First-principles data

[PET-OMAD-S (machine-learned potential)] anhydrite (CaSO4) [Cmcm]: volume = 12.6 Å³ per atom [observed: volume 12.71 Å³/atom (diffraction)]
[SevenNet-0 (machine-learned potential)] HfTaV4N6 [P3m1], -1.6% biaxial strain in the (10-10) plane: volume = 9.5 Å³ per atom
[PBEsol] orthorhombic Si₄C₃Ge [Amm2]: volume = 12.5 Å³ per atom
[PBEsol] trigonal ordered Sn₀.₂₅Ge₀.₇₅ [P-3m1], (0001) in-plane biaxial strain of +3%: volume = 27.0 Å³ per atom
[PBE] BaSnZr2O6 [Pmm2], -1.2% biaxial strain in the (010) plane: volume = 14.9 Å³ per atom
[SevenNet-l3i5 (machine-learned potential)] orthorhombic TiNbSi₄ [F222], -0.75% [001] uniaxial strain: volume = 14.5 Å³ per atom
[PBEsol] Si2CGe [Cm], +2% biaxial strain in the (001) plane: volume = 15.5 Å³ per atom
[PET-MAD-S 1.6 (machine-learned potential)] monoclinic Lu₄Ag₂LiCuS₈ [Cm], (001) in-plane biaxial strain of -1.5%: volume = 20.8 Å³ per atom
[r2SCAN] Ti2PtPdSi4 [Pm]: volume = 14.7 Å³ per atom
[PBE] monoclinic Hf₃NiSi₄ [Pm]: volume = 16.4 Å³ per atom
[PBE] hexagonal BaSn₅ [P6/mmm]: volume = 32.7 Å³ per atom
[r2SCAN] layered hexagonal AlN, initially P63/mmc: volume = 9.8 Å³ per atom [observed: AlN (P63mc): volume 10.43 Å³/atom (diffraction)]
[PBE] orthorhombic InGaAlP₃ [Imm2]: volume = 22.6 Å³ per atom
[PBE+D3(BJ)] Sb2In2Se3Te3 [Pm]: volume = 29.5 Å³ per atom
[MACE-MPA-0 (machine-learned potential)] monoclinic Ta₂NbVO₁₀ [Pm]: volume = 13.9 Å³ per atom
[PBEsol] orthorhombic MoCo₂B₄ [Immm], (010) in-plane biaxial strain of +1.5%: volume = 8.2 Å³ per atom [observed: unstrained MoCo2B4 (Immm): volume 8.34 Å³/atom (diffraction)]